Calculated properties

formula, symmetry, system, theory, remark, result, experimental value
Ta2O5, Pmmn, +1% biaxial strain in the (001) plane, GGA-PBE, -, cell length a 3.908 Å; b-axis length 13.26 Å; c 3.887 Å; crystallographic density D_x 7.287 g cm⁻³; mean nearest-neighbour distance 1.959 Å; min. Ta–1NN distance 1.930 Å, unstrained Ta2O5 (orthorhombic): density 8 g/cm³
Mn2Fe2N, Pmma, uniaxially strained by +1.5% along [010], GGA-PBEsol, doubtful, cell length a 5.173 Å; b-axis length 3.744 Å; c 5.200 Å; crystallographic density D_x 7.768 g cm⁻³; mean nearest-neighbour distance 1.992 Å; min. Mn–1NN distance 1.837 Å, -
MgZn2O3, Cmc21, +0.8% uniaxial strain along [010], GGA-PBE, -, cell length a 3.287 Å; b-axis length 17.18 Å; c 5.252 Å; crystallographic density D_x 4.549 g cm⁻³; mean nearest-neighbour distance 1.995 Å; min. Mg–1NN distance 1.987 Å, -
ordered Sc0.5In0.5N, P4/mmm, -, GGA-PBE, -, cell length a 3.255 Å; c 4.655 Å; crystallographic density D_x 6.323 g cm⁻³; mean nearest-neighbour distance 2.301 Å, -
NbReS2Se2, P-6m2, -, r2SCAN+D3(BJ), -, cell length a 3.350 Å; c 12.29 Å; crystallographic density D_x 6.966 g cm⁻³; mean nearest-neighbour distance 2.489 Å; min. S–1NN distance 2.405 Å; maximum first-shell bond length around sulfur 2.405 Å, -
Co6Cd4B, P63/mmc, -, GGA-PBE, -, cell length a 5.291 Å; c 13.34 Å, -
Ga3Al3As2Sb4, Cm, biaxially strained by -2.4% in the (100) plane, r²SCAN, -, cell length a 22.25 Å; b-axis length 4.126 Å; c 6.800 Å; crystallographic density D_x 4.932 g cm⁻³; mean nearest-neighbour distance 2.503 Å; min. Sb–1NN distance 2.602 Å, -
Hf2ZrTiO8, Pmm2, -, GGA-PBE, -, cell length a 3.965 Å; b-axis length 3.966 Å; c 10.41 Å; crystallographic density D_x 6.327 g cm⁻³; mean nearest-neighbour distance 2.028 Å; min. Hf–1NN distance 2.047 Å, -
CoCu, P-6m2, -, GGA-PBEsol, -, cell length a 2.456 Å; c 4.172 Å; crystallographic density D_x 9.332 g cm⁻³; mean nearest-neighbour distance 2.456 Å, -
Pb2SnTiO6, Amm2, biaxially strained by +0.5% in the (001) plane, GGA-PBEsol, -, cell length a 4.015 Å; b-axis length 8.006 Å; c 8.174 Å; crystallographic density D_x 8.557 g cm⁻³; mean nearest-neighbour distance 2.048 Å; min. Ti–1NN distance 1.794 Å, -
diopside (CaMgSi2O6), -, biaxially strained by -2% in the (001) plane, LDA, -, cell length a 9.481 Å; b-axis length 8.594 Å; c 5.244 Å; crystallographic density D_x 3.484 g cm⁻³; mean nearest-neighbour distance 1.714 Å; min. Ca–1NN distance 2.283 Å, "CaMgSi2O6 (C2/c): a = 9.752, b = 8.926, c = 5.248 Å (powder XRD, on the paper's own axes); unstrained CaMgSi2O6 (diopside, C2/c): density 3.277 g/cm³ (298 K, X-ray diffraction)"
BN, Fmm2, -, rev-vdW-DF2, -, cell length a 2.514 Å; b-axis length 6.597 Å; c 4.348 Å; crystallographic density D_x 2.286 g cm⁻³; mean nearest-neighbour distance 1.450 Å; min. N–1NN distance 1.450 Å, BN (phase not stated): density 2.25 g/cm³ (300 K)
FeTaSe4, P-6m2, no spin, rVV10, -, cell length a 3.434 Å; c 12.37 Å; crystallographic density D_x 7.263 g cm⁻³; mean nearest-neighbour distance 2.530 Å, -
beta-MoSi2, P6_222, -, GGA-PBE, -, cell length a 4.613 Å; c 6.609 Å; crystallographic density D_x 6.221 g cm⁻³; mean nearest-neighbour distance 2.569 Å, "a = 4.596, c = 6.55 Å (CrSi2 type, hexagonal, 300 K), density 6.29 g/cm³ (C40, hexagonal, X-ray)"
TiVO4, P2_1/c, biaxially strained by +0.5% in the (001) plane, LDA, -, cell length a 5.380 Å; b-axis length 4.550 Å; c 5.336 Å; crystallographic density D_x 4.590 g cm⁻³; mean nearest-neighbour distance 1.891 Å; min. O–1NN distance 1.881 Å, -
HfSnSe4, P-4m2, at 0.5 GPa, GGA-PBEsol, -, cell length a 4.545 Å; c 7.006 Å; crystallographic density D_x 7.035 g cm⁻³; mean nearest-neighbour distance 2.643 Å; min. Hf–1NN distance 2.591 Å; maximum first-shell bond length around hafnium 2.591 Å, -
Fe9PtPdNi, Amm2, -4.5% biaxial strain in the (100) plane, GGA-PBEsol, -, cell length a 3.879 Å; b-axis length 4.893 Å; c 14.69 Å; crystallographic density D_x 10.28 g cm⁻³; mean nearest-neighbour distance 2.389 Å; min. Fe–1NN distance 2.325 Å, -
ordered Zr0.5Ti0.5Ge, Pmmn, -, GGA-PBEsol, -, cell length a 3.785 Å; b-axis length 7.460 Å; c 4.871 Å; crystallographic density D_x 6.867 g cm⁻³; mean nearest-neighbour distance 2.644 Å, -
ordered Ga0.75Al0.25Sb0.25P0.25As0.5, Pm, biaxially strained by -0.75% in the (001) plane, GGA-PBEsol, -, cell length a 5.665 Å; b-axis length 4.018 Å; c 8.140 Å; crystallographic density D_x 4.828 g cm⁻³; mean nearest-neighbour distance 2.428 Å; min. Al–1NN distance 2.391 Å, -
Al3PAs2, Cmc2_1, uniaxially strained by +3% along [010], GGA-PBEsol, -, cell length a 11.75 Å; b-axis length 7.055 Å; c 6.461 Å; crystallographic density D_x 3.245 g cm⁻³; mean nearest-neighbour distance 2.407 Å; min. P–1NN distance 2.379 Å, -
ordered Ga0.75Al0.25P, Cm, biaxially strained by +1.5% in the (001) plane, GGA-PBE, -, cell length a 14.67 Å; b-axis length 3.945 Å; c 6.705 Å; crystallographic density D_x 3.505 g cm⁻³; mean nearest-neighbour distance 2.391 Å; min. P–1NN distance 2.378 Å, -
ordered Mg0.5Zn0.5Se, P3m1, -, GGA-PBE, -, cell length a 4.147 Å; c 6.787 Å; crystallographic density D_x 4.068 g cm⁻³; mean nearest-neighbour distance 2.513 Å; min. Zn–1NN distance 2.486 Å; maximum first-shell bond length around zinc 2.523 Å, -
Ru5GeSi2, P2/m, -1% biaxial strain in the (100) plane, GGA-PBE, -, cell length a 5.389 Å; b-axis length 4.031 Å; c 9.828 Å; crystallographic density D_x 9.866 g cm⁻³; mean nearest-neighbour distance 2.439 Å; min. Ru–1NN distance 2.361 Å, -
TiTaSnSe6, P3m1, at 4 gigapascals, PBE+D3(BJ), -, cell length a 3.537 Å; c 17.26 Å; crystallographic density D_x 7.295 g cm⁻³; mean nearest-neighbour distance 2.595 Å, -